Simulation summary

Measurements on In0.8Ga0.2Sb (alloy, F-43m) find a band gap of 0.23 eV (polycrystal, 300 K, electrical and optical). With r²SCAN, we obtain for ordered In0.8Ga0.2Sb (Imm2, No. 44) (remark: doubtful: so small a gap may close between the k-points) a computed band gap of 0.03 eV.

With r²SCAN, we obtain for HfZr3CN3 (R3m, No. 160) (+1.5% uniaxial strain along [1-100]) a near-Fermi-level density of states (DOS, window half-width ≈ 0.2 eV) of 0.301 states/eV per atom, an energy relative to the unstrained structure of 3.244 meV per atom and a σ (uniaxial, tension positive) of 5.723 GPa.

Calculations on a sheet of GeNBr with HSE06@PBE yield an electron affinity of 4.68 eV.

Calculations on ordered In0.75Ga0.25Se (Cm, No. 8) (+3.6% uniaxial strain along [010]) with PBE+D3(BJ) yield an a-axis lattice constant of 16.40 Å, a b-axis length of 4.107 Å, a unit cell dimension c of 6.817 Å, a ρ of 5.319 g/cm³, a nearest-neighbor distance averaged over all atoms of 2.595 Å and a minimum first-shell distance around Se of 2.482 Å.

With PBEsol, we obtain for AgCuPtSn (F-43m, No. 216) a formation energy of -0.14 eV/atom.

Calculations on ordered In0.5Ga0.5As0.5Sb0.5 (Pmm2, No. 25) (+1.5% biaxial strain in the (001) plane) with PBEsol+D3(BJ) yield a lowest q = 0 optical phonon frequency ν_opt (minus sign if imaginary) of 42.76 cm^-1.

Calculations on CoCu (P3m1, No. 156) with optB88-vdW yield a net spin moment of 0.77 μB per atom.

Calculations on GaInN2 (P3m1) with SCAN yield a cell volume per atom of 13.4 A^3/atom.

Calculations on Nb4CrN5 (C2/m, No. 12) with HSE06 yield a computed band gap of 0.00 eV.

Calculations on ordered Sn0.1Si0.4Ge0.5 (Cm, No. 8) with PET-OMAD-S (machine-learned potential) yield a B0 of 70 GPa.

Calculations on CaCo3Pt4O12 (Im-3, No. 204) with r²SCAN yield a maximum local spin moment of 2.580 μ_B.

In experiments on ZnS (P63mc), the density is 4.099 g/cm³ (6H) and a = 3.82, c = 18.71 Å (6H). With PBEsol, we obtain for 6H-ZnS (P63mc) (started as P63mc (form 2)) a ρ of 4.210 g/cm³, a nearest-neighbor distance averaged over all atoms of 2.319 Å, an a-axis lattice constant of 3.786 Å, a unit cell dimension c of 18.58 Å and a shortest interatomic distance involving Zn of 2.318 Å.

With PBEsol, we obtain for Mg3SeTe2 (P3m1, No. 156) an a-axis lattice constant of 4.431 Å, a unit cell dimension c of 10.88 Å, a ρ of 3.653 g/cm³, a nearest-neighbor distance averaged over all atoms of 2.676 Å, a minimum first-shell distance around Mg of 2.570 Å and a largest Mg–ligand distance in the first coordination shell of 2.785 Å.

With PBE+rVV10L, we obtain for WCr2B3 (Cmcm, No. 63) (remark: doubtful: it includes the strain energy of another functional's geometry) a formation energy of -0.47 eV/atom.

Experiment gives CoSb3 (Im-3) a volume of 23.05 Å³/atom (diffraction). Calculations on cobalt triantimonide skutterudite with SevenNet-0 (machine-learned potential) yield a cell volume per atom of 23.8 A^3/atom.

Calculations on ordered Si0.5Ge0.5 (P6_3mc, No. 186) with MACE-MPA-0 (machine-learned potential) yield a cell volume per atom of 21.8 A^3/atom.

With r²SCAN, we obtain for BaSnHf2O6 (P4/mmm, No. 123) (at 10 GPa) (remark: doubtful) a harmonic mean of the directional hole effective masses of 0.820 mₑ.

With PBE, we obtain for Li2Pd4BiAsO8 (P4mm, No. 99) a me* of 0.51 mₑ.

Calculations on NbVZn6 (P4/mmm, No. 123) (-1.5% biaxial strain in the (001) plane) with PBE yield a (001) out-of-plane strain of 1.488 %.

With PBEsol, we obtain for SnPb3Te4 (Pm-3m, No. 221) a formation energy of -0.34 eV/atom.

With optB88-vdW, we obtain for B2 AlNi (on the lattice of AlCu) a near-Fermi-level density of states (DOS, window half-width ≈ 0.2 eV) of 0.459 states/eV per atom, a mean magnitude of the group velocity on the Fermi surface of 7.038 10⁵ m/s and a maximum local spin moment of 0.000 μ_B.

Calculations on fct iron platinum (+1.6% biaxial strain in the (001) plane) with r²SCAN (remark: doubtful) yield an energy relative to the unstrained structure of 6.358 meV per atom.

With AM05, we obtain for a free-standing 2D crystal of PbZnTe2 (-0.5% biaxial strain in its plane) an energy relative to the unstrained structure of 0.056 meV per atom and a mean in-plane stress (σxx + σyy)/2 (negative in compression) of -0.292 N/m.

With PBEsol, we obtain for NbTi3O8 (C2/m, No. 12) (-2.4% biaxial strain in the (001) plane) an energy relative to the unstrained structure of 11.31 meV per atom and a mean in-plane stress σ∥ (positive = tensile) of -7.008 GPa.